Simulation summary

potassium hydrogen fluoride (KHF2) (I4/mcm), under uniaxial strain of +1.5% in the [100] direction, other dimensions fixed / DFT (r2SCAN) / calculated direct gap Eg,dir: 8.386 eV
PdMg (R-3m) / DFT (r2SCAN) / DOS near EF (about ±0.2 eV): 0.349 states/eV per atom / ΔE relative to the CsCl-type structure: 222.3 meV atom⁻¹
Sc2O2S (P63/mmc) / rSCAN / electron band mass: 0.79 m_e
Mg2Hg4S5Se (P3m1) / MS2 / calculated bandgap energy: 0.33 eV
RhAgCd2 (Fm-3m) / DFT (LDA) / DOS near EF (about ±0.2 eV): 0.441 states/eV per atom / ⟨vF⟩: 7.339 10⁵ m/s
PtNi2 (Immm), under uniaxial strain of -3% in the [100] direction, other dimensions fixed / DFT (PBEsol) / DOS near EF (about ±0.2 eV): 1.477 states/eV per atom / ⟨vF⟩: 2.776 10⁵ m/s / spin polarisation near the Fermi level: -66.13 % / maximum local spin moment: 0.693 μB / E_strain: 15.85 meV atom⁻¹ / stress along the uniaxial loading direction (positive for tension): -14.76 GPa
PdFeZn2 (P4/mmm) / DFT (PBE) / net spin moment: 0.56 μB per atom
Ga3AlN4 (P3m1), +0.5% biaxial strain in the (10-10) plane / DFT (PBEsol) / mean atomic volume: 11.2 Å³ per atom
TaReS4 (P-6m2) / rev-vdW-DF2 / mean atomic volume: 18.5 Å³ per atom
CdI2-type rhodium ditelluride, under biaxial strain of -1.2% in the (0001) plane / DFT (PBE) (remark: without LO-TO splitting) / highest-frequency Γ mode without LO–TO splitting: 184 cm-1
Ti5SiN8 (F-43m) / SevenNet-0+D3(BJ) (machine-learned potential) / mean atomic volume: 10.3 Å³ per atom
AuMn (Pm-3m), in the VMn lattice / DFT (PBEsol) / net spin moment: 1.57 μB per atom
α-quartz SiO2 (P3121) / SevenNet-l3i5 (machine-learned potential) / mean atomic volume: 13.4 Å³ per atom; vs experiment: volume = 12.62 Å³/atom (diffraction)
Cu2AgSn (Fm-3m) / SevenNet-l3i5 (machine-learned potential) / C11: 91.66 GPa / C12: 104.9 GPa / C44: 24.66 GPa
InGa4N5 (R3m), +3% biaxial strain in the (0001) plane / DFT (PBEsol) / mean atomic volume: 12.9 Å³ per atom
C15 HfZn2, [001]–[110] shear strain: +3% / revPBE / DOS near EF (about ±0.2 eV): 1.102 states/eV per atom